DFT results

Q: What does r2SCAN give for ordered Sn0.5Ge0.5 (space group Pmm2, #25) (remark: without LO-TO splitting)?
A: The top optical phonon is 242 cm-1.

Q: What does r2SCAN give for CsNbO3 (space group R3m, #160)?
A: The mean electron mass is 1.61 m_e.

Q: What does HSE06 give for Heusler MnPd2In (+1.5% biaxial strain in the (001) plane, other dimensions held)?
A: The net moment is 1.18 μB/atom.

Q: What does HSE06 give for Ba3SrTaNbO9 (space group P3m1, #156)?
A: The lattice constant a is 5.938 Å, the lattice constant c is 7.659 Å, the density is 6.513 g/cm³ and the mean distance to the nearest neighbour is 2.161 Å.

Task: estimate the PBEsol result for Ga2Al2N3As (space group P3m1, #156).
Answer: lowest optical phonon at the zone centre (negative if imaginary) 46.93 cm⁻¹

Q: What does vdW-DF2 give for MgY2Zn (space group P4/mmm) (remark: without LO-TO splitting)?
A: The top optical phonon is 208 cm-1.

Q: What does PBEsol give for RbK2OCl (space group P4/mbm, #127)?
A: The elastic constant C13 is 11.26 GPa, the elastic constant C33 is 49.98 GPa, the elastic constant C44 is 10.63 GPa, the Poisson's ratio (Hill average) is 0.259, the longitudinal speed of sound in a polycrystal is 3.730 km/s and the transverse speed of sound in a polycrystal is 2.129 km/s.

Q: What does PBEsol give for MnRu2Sn (space group P4/mmm, #123)?
A: The density of states within about 0.4 eV of the Fermi level is 0.493 states/eV per atom, the spin polarisation near the Fermi level is 52.48 %, the highest zone-centre vibration of the computed cell is 289.2 cm⁻¹ and the largest spin moment on one atom is 3.233 μB.
In experiments on MnRu2Sn (Fm-3m), the ordered moment is 3.4 μB (for Mn, 15 K, neutron powder diffraction).